{"formula": "triclinic RuCu₃Si₃", "sg": "P1̄, no. 2", "xc": "r2SCAN", "formation enthalpy [eV per atom]": -0.20}
{"formula": "9R-BaRuO₃", "sg": "R3̄m, no. 166", "xc": "r2SCAN", "formation enthalpy [eV per atom]": -2.04}
{"formula": "orthorhombic NaSbO₃", "sg": "Ima2, no. 46", "case": "(011) face", "xc": "r2SCAN", "surface energy σ [J/m²]": 0.24}
{"formula": "tetragonal Mg₂HfV", "sg": "P4/nmm, no. 129", "xc": "r2SCAN", "mean atomic volume [Å³ per atom]": 20.1}
{"formula": "ScMnAl8", "sg": "Amm2", "xc": "r2SCAN", "formation enthalpy [eV per atom]": -0.22}
{"formula": "V2RuAg", "sg": "Cmmm", "xc": "r2SCAN", "mean atomic volume [Å³ per atom]": 14.4}
{"formula": "cubic Cs₂LiAlF₆", "sg": "Fm3̄m, no. 225", "xc": "r2SCAN", "ρ_calc [g/cm^3]": 4.50, "signed distance to the hull of all other phases (positive above) [meV/atom]": 77, "atomisation energy per atom [eV per atom]": 4.56}
{"formula": "triclinic InAlSi₂S₆", "sg": "P1, no. 1", "xc": "derived from the RPA on formation and cohesion (on r²SCAN's orbitals)", "E_form(RPA) normalised by the number of S atoms [eV]": -1.49}
{"formula": "cubic RaGeF₆", "sg": "F4̄3m, no. 216", "case": "(210) face", "xc": "r2SCAN", "surface energy σ [J/m²]": 0.40}
{"formula": "orthorhombic Cu₂ZnNiO₅", "sg": "Pna2₁, no. 33", "xc": "r²SCAN+U", "mean atomic volume [Å³ per atom]": 10.0}
{"formula": "monoclinic Pd₂Pt₂In", "sg": "C2/c, no. 15", "case": "(112) face", "xc": "r2SCAN", "surface energy σ [J/m²]": 1.41}
{"formula": "orthorhombic MgTaO₃", "sg": "Pbcn, no. 60", "xc": "r2SCAN", "mean atomic volume [Å³ per atom]": 11.0}
{"formula": "orthorhombic MnSe₂", "sg": "Pnnm, no. 58", "xc": "r²SCAN+rVV10", "mean atomic volume [Å³ per atom]": 21.9, "experiment": "MnSe2 (Pa-3): volume = 22.02 Å³/atom (diffraction)"}
{"formula": "monoclinic AuSn₂SiAs₃", "sg": "Pc, no. 7", "xc": "r²SCAN+rVV10", "mean atomic volume [Å³ per atom]": 24.0}
{"formula": "monoclinic InTi₄O₄", "sg": "C2/m, no. 12", "xc": "r2SCAN", "remark": "the magnetic order is undecided", "total magnetic moment per atom [μB per atom]": 0.01}
{"formula": "tetragonal CuWO₄", "sg": "I4₁/a, no. 88", "xc": "r²SCAN+U", "total magnetic moment per atom [μB per atom]": 0.00}
{"formula": "tetragonal Co₂Be", "sg": "I4/mcm, no. 140", "case": "(101) face", "xc": "r2SCAN", "E_vac − E_F [eV]": 4.43}
{"formula": "monoclinic Co₃NiSn₂", "sg": "P2₁/m, no. 11", "xc": "r2SCAN", "remark": "the magnetic order is undecided", "total magnetic moment per atom [μB per atom]": 0.57}
{"formula": "hexagonal Fe₃GaGe₂", "sg": "P6/mmm, no. 191", "xc": "r2SCAN", "formation enthalpy [eV per atom]": -0.08}
{"formula": "orthorhombic Ca₃ZrO₅", "sg": "Pnma, no. 62", "xc": "r2SCAN", "formation enthalpy [eV per atom]": -3.34}
{"formula": "tetragonal LiCd₂AlTe₄", "sg": "I4̄, no. 82", "case": "(100) face", "xc": "r2SCAN", "surface energy σ [J/m²]": 0.49}
{"formula": "triclinic Ba₂AgC", "sg": "P1, no. 1", "xc": "r2SCAN", "formation enthalpy [eV per atom]": -0.18}
{"formula": "MnAl3", "sg": "Pm-3m", "xc": "r2SCAN", "energy lowering from the most stable collinear to a non-collinear spin structure [meV per magnetic atom]": 22.5, "frozen-geometry noncollinear (NCL) energy gain [meV per magnetic atom]": 22.4, "noncoplanar energy gain ΔE vs. the lowest collinear or coplanar spin arrangement [meV per magnetic atom]": 0.0, "energy lowering from the trial's own spin structure to the most stable one found, whether collinear or non-collinear [meV per magnetic atom]": 22.5, "angle between the nearest non-collinear spins [deg]": 101, "net moment per magnetic atom from an unconstrained noncollinear calculation [μB]": 2.08}
{"formula": "tetragonal VPt₂Al₃", "sg": "P4/mmm, no. 123", "xc": "r2SCAN", "total magnetic moment per atom [μB per atom]": 0.00}